DFT results

According to r2SCAN+D3(BJ)-ATM+SOC, the (010) surface of Sc6Ge2PTe3 (C2/m) (11.8 Å film) has a work function of 3.99 eV.

According to BEEF-vdW, a two-dimensional crystal of Ca1 Cl6 Mn1 (C2) (2 layers) has a calculated band gap of 1.54 eV.

According to HSE06, the neutral point defect Ar$_{\mathrm{i}}$ in Nb$_{4}$InGaC$_{2}$ (P-6m2) (relative to the pure elements, supercell of 32 atoms) (remark: doubtful: it includes the strain energy of another functional's geometry) has a formation energy of 7.50 eV.

At the PBEsol level, the point defect Ge$_{\mathrm{As}}$ (site 1 of 4) in CdAl$_{4}$As$_{4}$Se (R3m) (1 out of 16) shows a substitution energy of 1.71 eV.

According to LDA, the point defect Pb$_{\mathrm{Sc}}$ in zircon-type scandium vanadate (I4$_{1}$/amd) (1 out of 6) has a calculated gap between filled and empty levels of 0.000 eV.

At the r²SCAN level, CsCu4S3 (P4/mmm) shows a lattice constant a of 3.942 Å and a lattice constant c of 9.705 Å. Experimentally, it has a = 3.975, c = 9.689 Å (X-ray diffraction).

At the PBEsol level, the (001) surface of TiW2 (I4/mmm) (14.2 Å film) shows a surface energy of 4.57 J/m².

According to rVV10, the neutral point defect F$_{\mathrm{i}}$ in VB$_{2}$F$_{8}$ (C2/m) (33-atom supercell) has a calculated widest gap near the Fermi level of 3.101 eV and a calculated gap between filled and empty levels of 0.030 eV.

At the HSE06 level, Y$_{4}$ScSe$_{4}$ (I4/m) shows a density of states within about 0.4 eV of the Fermi level of 0.537 states/eV per atom.

According to PBEsol, the (001) surface of Li9BiSb2 (Immm) (13.9 Å film) has a calculated smallest direct gap of 0.789 eV.

According to LDA, the (100) surface plane of ZrPd$_{3}$ (I4/mmm) (4.0 Å thick film) (remark: doubtful: it includes the strain energy of another functional's geometry) has a surface energy of 2.29 J/m².

According to rMS-RPBEl, the point defect In$_{\mathrm{Ti}}$ in Ti$_{2}$GaN (P6$_{3}$/mmc) (In doping level: 2.78%) has a density of states within about 0.4 eV of the Fermi level of 0.415 states/eV per atom.